Calculated properties

In the lab, SrO (Fm-3m) shows a formation enthalpy of -592 kJ/mol (298 K). With r2SCAN, we obtain for rock-salt SrO (Fm-3m) an E_f of -2.98 eV per atom.
When MgMoO4 (C2/m) is measured, the optical gap is 4.97 eV (the energy at which the edge's Urbach tails converge, from 100 to 500 K, by optical absorption, on a single crystal). Calculations on wolframite-type MgMoO4 with HSE06 yield a theoretical smallest direct band-gap energy Eg,dir of 3.95 eV.
With PBE, we obtain for the NH-bridged dimer NC–Si(NH)–NH–Si–Br with +1% applied strain a strain and crowding energy E_strain+crowding of 1.15 eV per dimer and an ionization energy EI of 6.30 eV.
Measurements on NbO (Pm-3m) find a volume of 12.44 Å³/atom (diffraction). Calculations on cubic NbO (Pm-3m) with r2SCAN yield a mean atomic volume of 12.5 Å³ per atom.